Computed values

Crystal  Symmetry  System  Theory  Remark  Result  experimental value
Al<sub>2</sub>GaMn<sub>2</sub>Ge  P4mm, tetragonal  -  MACE-MPA-0 (machine-learned potential)  without LO-TO splitting  highest zone-center phonon frequency 302 cm-1  -
BN  -  atomically thin sheet, uniaxial Δa/a<sub>0</sub> = +2.4%, with a the shortest lattice vector  r2SCAN  -  energy relative to the unstrained cell 13.58 meV/atom; uniaxial stress, positive in tension 6.592 N/m  -
FeNi  Pmmn, orthorhombic  -  MACE-MPA-0 (machine-learned potential)  -  volume 11.5 Å³/atom  FeNi (P4/mmm): volume 11.49 Å³/atom (diffraction)
Cu<sub>2</sub>SrN<sub>2</sub>  P2/m, monoclinic  -  PBEsol  -  volume 13.7 Å³/atom  -
MoWSe<sub>4</sub>  -  atomically thin sheet  WC  -  electron affinity 5.02 eV  -
Ca<sub>2</sub>BaSb<sub>2</sub>  P-3m1, trigonal  -  PBEsol  -  formation energy -1.05 eV/atom  -
AgNa<sub>4</sub>F<sub>3</sub>Br<sub>2</sub>  Immm, orthorhombic  -  PBE0+D4  -  theoretical smallest direct gap 3.705 eV  -
HfTiC2  C2/m  +2.4% biaxial strain in the (100) plane  r2SCAN  doubtful  energy relative to the unstrained cell 21.30 meV/atom  -
AlGa<sub>3</sub>N<sub>4</sub>  Cm, monoclinic  -  PBEsol  -  mean electron effective mass 0.21 m_e  -
Mg<sub>2</sub>SSe  P4/mmm, tetragonal  +1.5% strain along [110], no Poisson relaxation  LDA  -  mean electron effective mass 0.31 m_e  -
HfCdO<sub>3</sub>  C2/m, monoclinic  -  PBEsol  -  density 8.083 g/cm³; mean distance to the nearest neighbour 2.051 Å; lattice constant a 14.10 Å; lattice constant b 3.263 Å; lattice constant c 6.310 Å; β of the conventional cell 106.4 °  -
AsF<sub>5</sub>  I4/m, tetragonal  -  PBE+D3  doubtful: it relaxed to a cell whose proportions differ from the given one's by over 8%  theoretical smallest direct gap 3.280 eV  -
CeGd<sub>3</sub>O<sub>4</sub>  Amm2, orthorhombic  P = 10 GPa  PBE  -  lattice constant a 3.718 Å; lattice constant b 7.444 Å; lattice constant c 10.52 Å; density 7.710 g/cm³; mean distance to the nearest neighbour 2.271 Å; shortest distance from Ce to its first shell of neighbours 2.261 Å  -
AuLiI<sub>4</sub>  P2<sub>1</sub>/c, monoclinic  -  PBE+D3(BJ)  -  mean electron effective mass 0.61 m_e  -
GeSe  -  atomically thin sheet, ε<sub>biax</sub> = +1.5% in plane  PET-OMat-S (machine-learned potential)  doubtful: it relaxed to a cell whose proportions differ from the given one's by over 8%  energy relative to the unstrained cell 2.262 meV/atom; mean in-plane stress, positive in tension 0.450 N/m  -
Zn<sub>3</sub>Mn  Pm-3m, cubic  -  SevenNet-0 (machine-learned potential)  not the ground state  shear modulus (Hill average) 18.82 GPa; Young's modulus (Hill average) 51.94 GPa; elastic constant C11 89.81 GPa; elastic constant C12 63.54 GPa; elastic constant C44 23.94 GPa; Poisson's ratio (Hill average) 0.380  -